Computed values

- GaAl2Sb3 (space group P3m1), point defect P_Sb (next to 1 Al and 3 Ga), 1 of 12 replaced: B3LYP computed largest gap near EF 1.279 eV, computed E_LUMO − E_HOMO 1.279 eV
- 4H-ZnS (space group P6_3mc), point defect V_Zn⁰ (site 2 of 2), calculated in a cell of 32 atoms: B3LYP (remark: doubtful: the moment doesn't fit the electron count, so bands are partly filled on this k-mesh) computed largest gap near EF 2.502 eV, computed E_LUMO − E_HOMO 0.000 eV, net μ_spin per cell 1 μ_B, maximum atom-resolved spin moment 0.246 μ_B; vs experiment: undoped ZnS (4H, P63mc): band gap = 3.85 eV
- GeSi3O8 (space group Cmmm), point defect F_O (site 3 of 3), 1 of 32 replaced: PBEsol computed largest gap near EF 3.196 eV, computed E_LUMO − E_HOMO 0.000 eV
- α-Ge3N4, point defect V_N⁰ (site 2 of 4), calculated in a cell of 28 atoms: r2SCAN+rVV10 computed largest gap near EF 1.541 eV, computed E_LUMO − E_HOMO 0.000 eV
- InGaP2 (space group R3m), under -1% of biaxial strain in the (0001) plane ({111} on the underlying cubic axes): LDA computed largest gap near EF 0.389 eV, computed E_LUMO − E_HOMO 0.389 eV; vs experiment: unstrained InGaP2 (phase not stated): band gap = 1.8 eV
- La3CuGeSe7 (space group P63), Sb substituting for Se (site 1 of 3), 1 in 14: HSE06 computed largest gap near EF 1.340 eV, computed E_LUMO − E_HOMO 0.000 eV, net μ_spin per cell 1 μ_B, maximum atom-resolved spin moment 0.309 μ_B; vs experiment: undoped La3CuGeSe7 (hexagonal, P63): band gap = 2.0 eV (approximate value)
- HfPtS2Se2 (space group Pm), point defect V_Hf⁰, calculated in a cell of 24 atoms: r2SCAN+D3(BJ) computed largest gap near EF 0.529 eV, computed E_LUMO − E_HOMO 0.000 eV
- W3MoSe6Te2 (space group Pm): PBE0 computed largest gap near EF 1.892 eV, computed E_LUMO − E_HOMO 1.892 eV
- GaAlAs2 (space group Pmn2_1), point defect Sn_Al, 1 of 8 replaced: PBE computed largest gap near EF 0.613 eV, computed E_LUMO − E_HOMO 0.000 eV
- full-Heusler NbFe2Al (space group Fm-3m): optB86b-vdW computed largest gap near EF 0.247 eV, computed E_LUMO − E_HOMO 0.247 eV
- ScInGaAlO6 (space group R3), point defect In_Ga⁰, calculated in a cell of 40 atoms: HSE03 computed largest gap near EF 4.463 eV, computed E_LUMO − E_HOMO 4.463 eV
- antifluorite Li2Se (space group Fm-3m), Cl substituting for Se, 1 in 16: r2SCAN computed largest gap near EF 3.286 eV, computed E_LUMO − E_HOMO 0.000 eV
- MnCr2O4 (space group F-43m), point defect V_O⁰ (site 2 of 2), calculated in a cell of 28 atoms: HSEsol computed largest gap near EF 2.534 eV, computed E_LUMO − E_HOMO 2.534 eV, net μ_spin per cell 24 μ_B, maximum atom-resolved spin moment 4.065 μ_B; vs experiment: undoped MnCr2O4 (Fd-3m): band gap = 2.5 eV (single crystal, 10 K, optical conductivity onset from reflectivity)
- SnSSe (space group P3m1), point defect Cl_S (site 1 of 2), 1 of 8 replaced: PBE+D3(BJ) computed largest gap near EF 0.243 eV, computed E_LUMO − E_HOMO 0.000 eV; vs experiment: SnSSe (alloy, P-3m1): band gap = 1.59 eV (nanostructure, diffuse reflectance)
- MgCdZnO3 (space group P2_1/m): r2SCAN computed largest gap near EF 1.601 eV, computed E_LUMO − E_HOMO 1.601 eV
- ScInAlN3 (space group P3m1), point defect V_N⁰ (next to 3 Al and 3 In), calculated in a cell of 24 atoms: LDA computed largest gap near EF 0.922 eV, computed E_LUMO − E_HOMO 0.000 eV
- CdHgZnTe3 (space group P1), point defect Sb_Te (site 1 of 6), 1 of 18 replaced: PBE computed largest gap near EF 0.337 eV, computed E_LUMO − E_HOMO 0.000 eV
- C, point defect O_C in a sheet, 1 of 32 replaced: r2SCAN+D3(BJ) computed largest gap near EF 0.620 eV, computed E_LUMO − E_HOMO 0.556 eV
- GeSi2N4 (space group P2_1/m), point defect O_N (site 3 of 4), 1 of 16 replaced: PBEsol computed largest gap near EF 1.988 eV, computed E_LUMO − E_HOMO 0.139 eV
- SnSiO4 (space group C222_1), point defect V_Si⁰, calculated in a cell of 24 atoms: PBE0@PBE computed largest gap near EF 3.680 eV, computed E_LUMO − E_HOMO 3.680 eV, net μ_spin per cell 4 μ_B, maximum atom-resolved spin moment 0.640 μ_B
- In2Al3P2As3 (space group Cm): LDA computed largest gap near EF 0.815 eV, computed E_LUMO − E_HOMO 0.815 eV
- InGaAl4N6 (space group P3m1): PBEsol computed largest gap near EF 1.423 eV, computed E_LUMO − E_HOMO 1.423 eV
- LiSbSe2, sheet: PBE0@PBE computed largest gap near EF 0.559 eV, computed E_LUMO − E_HOMO 0.559 eV
- W2SSe3 (space group C2/m): PBE computed largest gap near EF 0.812 eV, computed E_LUMO − E_HOMO 0.812 eV
- calcite-type MgCO3: TPSS computed largest gap near EF 5.214 eV, computed E_LUMO − E_HOMO 5.214 eV
- YNbO4 (space group P2/c), point defect V_Nb⁰, calculated in a cell of 24 atoms: HSEsol computed largest gap near EF 1.574 eV, computed E_LUMO − E_HOMO 0.144 eV, net μ_spin per cell 5 μ_B, maximum atom-resolved spin moment 0.820 μ_B; vs experiment: undoped YNbO4 (C2/c): band gap = 4.4 eV (transmittance)
- chalcopyrite ZnGeP2 (space group I-42d), point defect Au_Zn, doped with 10% gold: r2SCAN computed largest gap near EF 1.179 eV, computed E_LUMO − E_HOMO 0.000 eV; vs experiment: undoped ZnGeP2 (I-42d): band gap = 2.2 eV
- SnSi2Ge3 (space group I-4m2), neutral Sn-on-Ge antisite (next to 2 Si and 2 Sn), 30-atom cell: HSE06@PBE computed largest gap near EF 0.664 eV, computed E_LUMO − E_HOMO 0.664 eV
- In3GaO6 (space group R3), point defect Pb_Ga, 1 of 4 replaced: PBE (remark: doubtful) computed largest gap near EF 0.581 eV
- In2GaAs3 (space group Cm), point defect In_Ga⁰, calculated in a cell of 30 atoms: HSE06 computed largest gap near EF 0.746 eV, computed E_LUMO − E_HOMO 0.746 eV
- Al4Se3S (space group P3m1), point defect Cd_Al (site 2 of 4), 1-in-16 doping, with +3% equibiaxial strain parallel to (0001): B3LYP computed largest gap near EF 1.518 eV, computed E_LUMO − E_HOMO 0.000 eV
- MgCd2Zn3O6 (space group C2), point defect V_Zn⁰ (site 1 of 2), calculated in a cell of 36 atoms: revPBE+D3(BJ) computed largest gap near EF 0.793 eV, computed E_LUMO − E_HOMO 0.000 eV